First-principles data

Task: estimate the r²SCAN result for triclinic ordered LiIn0.5Al0.5S0.5Se1.5 in #1.
Answer: calculated lowest direct band-gap energy E_dir 2.888 eV

Task: estimate the HSE06@PBE result for monoclinic PbGe3O8 in #12 (-0.8% uniaxial strain along [010]).
Answer: calculated lowest direct band-gap energy E_dir 2.166 eV

Task: estimate the HSE result for HfSiC2 in R3m.
Answer: calculated lowest direct band-gap energy E_dir 1.654 eV and median of the energy distribution of optical transitions 5.523 eV

Q: What does GGA-PBEsol give for tetragonal Be2Cd3SSe4 in #119?
A: The calculated lowest direct band-gap energy E_dir is 0.957 eV.

Task: estimate the mBJ result for rhombohedral ordered In0.5Al0.5Sb in #160 (+2% biaxial strain in the (0001) plane, other dimensions held).
Answer: calculated lowest direct band-gap energy E_dir 0.797 eV

Task: estimate the MGGAC result for tetragonal KAu2P in #122.
Answer: calculated lowest direct band-gap energy E_dir 1.174 eV

Task: estimate the GW (G₀W₀@r²SCAN) result for AlSiO3 in P-31m (+1.5% biaxial strain in the (0001) plane, other dimensions held).
Answer: calculated lowest direct band-gap energy E_dir 8.210 eV

Task: estimate the r²SCAN result for monoclinic BaSiTe3 in #12.
Answer: calculated lowest direct band-gap energy E_dir 1.221 eV

Task: estimate the r²SCAN+D3(BJ) result for monoclinic AsTe2 in #12 (remark: doubtful: the k-points may have missed a band edge, or a crossing of bands).
Answer: calculated lowest direct band-gap energy E_dir 0.418 eV

Task: estimate the ωB97X result for tetragonal ScPb2TaO6 in #87 (at 6 GPa).
Answer: calculated lowest direct band-gap energy E_dir 8.570 eV

Experimentally, unstrained Ta2O5 (Amm2) has a band gap of 4.0 eV (powder, diffuse reflectance).
Q: What does HSE give for Ta2O5 in C2/m (+2.4% uniaxial strain along [100])?
A: The calculated lowest direct band-gap energy E_dir is 4.784 eV.

Task: estimate the MS0 result for tetragonal NaAlSiS4 in #82 (on the lattice of AgAlSiS4).
Answer: calculated lowest direct band-gap energy E_dir 4.605 eV

Task: estimate the HSE result for orthorhombic V2MoO8 in #35 (+0.75% uniaxial strain along [100]).
Answer: calculated lowest direct band-gap energy E_dir 2.529 eV

Measurements on PbSnO3 (Fd-3m) find a band gap of 2.8 eV (powder, UV-vis diffuse reflectance).
Q: What does DD-PBE0 give for tetragonal PbSnO3 in #140?
A: The calculated lowest direct band-gap energy E_dir is 3.528 eV.

Task: estimate the HSE result for HfTi2Se6 in C2/m (-2.4% biaxial strain in the (001) plane, other dimensions held) (remark: doubtful).
Answer: calculated lowest direct band-gap energy E_dir 0.507 eV

In experiments on MoSe2 (P63/mmc) at ambient pressure, the smallest direct gap is 1.55 eV (single crystal, 300 K, A exciton transition energy, exciton binding not added, piezoreflectance).
Task: estimate the evGW0@PBEsol result for hexagonal MoSe2 in #187 (at 2 GPa).
Answer: calculated lowest direct band-gap energy E_dir 1.977 eV and median of the energy distribution of optical transitions 4.406 eV